First-principles data

HSE06@PBE gives a sheet of As4P3Br3 (+2.4% uniaxial strain along a shortest lattice vector) a calculated band gap of 1.34 eV.

As measured, KTa0.5Nb0.5O3 (alloy) has a band gap of 3.6 eV. PBE gives tetragonal potassium tantalum niobium oxide K2TaNbO6 (P4/mmm, No. 123) a calculated band gap of 1.52 eV.

LDA predicts that trigonal GeSi3 (P3m1, No. 156) (biaxial ε_∥ = -2%, (10-10) plane) has a calculated band gap of 0.00 eV.

When unstrained GaAs (phase not stated) is measured, the band gap is 1.42 eV (298 K, direct, intrinsic). revPBE gives wurtzite gallium monoarsenide (-2.25% [11-20] uniaxial strain) a calculated band gap of 0.00 eV.

PBEsol gives a two-dimensional (2D) nanosheet of GST-124 a calculated band gap of 0.27 eV.

GW (G0W0 from PBE) predicts that trigonal lutetium silver zinc phosphide LuAgZnP2 (P3m1, No. 156) (remark: doubtful) has a calculated band gap of 0.74 eV.

In the lab, GaN (wurtzite, P63mc) shows a band gap of 3.4 eV (optical). LDA predicts that rock-salt GaN (Fm-3m) has a calculated band gap of 0.40 eV.

r2SCAN+D3(BJ) gives orthorhombic LiSe2NbO7 (Cmcm, No. 63) a calculated band gap of 2.75 eV.

Experimentally, unstrained HfSiO4 (amorphous) has a band gap of 6.0 eV. GW (G0W0 from PBE) gives tetragonal hafnium(IV) silicate (I-4m2, No. 119) (biaxial ε_∥ = +1.5%, (001) plane) a calculated band gap of 6.33 eV.

LDA predicts that NbTiSiGe (Pm) (on the lattice of ZrTiSiGe) has a calculated band gap of 0.00 eV.

HSE06 gives orthorhombic scandium indium nitride Sc2InN3 (Immm, No. 71) (biaxial ε_∥ = -2.4%, (001) plane) a calculated band gap of 2.09 eV.

PBEsol gives IrCo (R-3m) (-1.2% uniaxial strain along [0001]) a calculated band gap of 0.00 eV.

GW (G0W0 from PBE) predicts that monoclinic As2Sb2SeTe5 (Pm, No. 6) (remark: doubtful: the k-points may have missed a band edge, or a crossing of bands) has a calculated band gap of 0.28 eV.

In the lab, MoO3 (Pnma) shows a band gap of 2.9 eV. HSE06@PBE predicts that β′-molybdic anhydride (P2_1/c, No. 14) has a calculated band gap of 3.19 eV.

HSE06@PBE predicts that orthorhombic As4S4TeSe (Imm2, No. 44) has a calculated band gap of 2.14 eV.

PBE+SOC predicts that SnSi2Ge3 (P3m1) (+2.4% uniaxial strain along [1-100], other dimensions held) has a calculated band gap of 0.00 eV.